Computed values

formula & space group & system & method & remark & result & lab value \\
\hline
InGaAs2 & P3m1, No. 156 & - & BLYP+D3 & - & atomic volume 27 A^3/atom & - \\
Mn4CdO8 & R-3m, No. 166 & - & PBE+U & - & magnetization M 1.1 Bohr magnetons per atom & - \\
Mg2H2O3 & - & 2D form, both in-plane lattice constants changed by +3% & DFT (PBEsol) & - & conduction band minimum below the vacuum level 1.1 eV & - \\
CdSn3O4 & - & 2D form, at the lattice parameters of MgSn3O4 & DFT (r2SCAN) & doubtful & ionization potential 5.7 eV & - \\
BiSb5Te9 & - & 2D form, uniaxial strain of +1% parallel to the shortest primitive vector & DFT (PBE) & - & ionization potential 5.1 eV & - \\
Zr2Mo5CrN8 & P2/m, No. 10 & - & SCAN & - & average DOS within approximately ±0.4 eV of the Fermi level 0.446 states/eV per atom & - \\
diamond-cubic Sn & - & biaxially strained by +1% in the (111) plane, cell otherwise fixed & DFT-LDA & - & mean NN distance 2.819 angstrom; d_min(Sn–first shell) 2.819 angstrom; first-shell Sn bond distance (max.) 2.825 angstrom & - \\
RuNiSi4 & R-3m, No. 166 & P = 2.5 GPa & DFT (r2SCAN) & - & average DOS within approximately ±0.2 eV of the Fermi level 0.315 states/eV per atom & - \\
alpha-Ga2O3 & R-3c & -1% uniaxial strain along [0001] & AM05 & - & effective mass of electrons 0.23 m_e & Ga2O3 (alpha (corundum, rhombohedral), R-3c): electron mass 0.297 m_e (film, in the basal plane, infrared ellipsometry) \\
CdMnO2 & R-3m, No. 166 & +1.5% (0001) biaxial strain & revPBE & not the ground state & magnetization M 1.2 Bohr magnetons per atom & - \\
Ba2MnFeO6 & P4/mmm & - & SevenNet-0 (machine-learned potential) & - & elastic stiffness coefficient c44 75.88 GPa; VRH Poisson's ratio 0.303; aggregate compressional wave velocity V_P 5.732 km s⁻¹; transverse acoustic velocity v_T in polycrystalline form 3.045 km s⁻¹; Θ_D (elastic) 430.1 K & - \\
Sn2GeSi7 & Imm2, No. 44 & - & DFT (r2SCAN) & - & heat of formation 0.1 eV atom⁻¹ & - \\
SnAl2GeO6 & R3, No. 146 & +2.4% (0001) biaxial strain & MACE-MPA-0 (machine-learned potential) & - & atomic volume 11 A^3/atom & - \\
Co3Cu3Sn2 & Amm2, No. 38 & -3% (001) biaxial strain & DFT (PBEsol) & - & magnetization M 0.3 Bohr magnetons per atom & - \\
InCuS2 & P3m1, No. 156 & - & DFT (PBEsol) & - & crystal density 5.327 g cm⁻³; mean NN distance 2.327 angstrom; lattice constant a 3.751 angstrom; lattice parameter c 6.203 angstrom; ⟨d⟩ from the In site to its 6 NNs 2.655 angstrom & InCuS2 (chalcopyrite, I-42d): density 4.75 g/cm³ \\
Co3Zn3As2 & Pmm2, No. 25 & at the lattice parameters of Pt3Zn3As2 & DFT (PBEsol) & - & mean NN distance 2.472 angstrom; ⟨d⟩ from the Co site to its 12 NNs 2.793 angstrom & - \\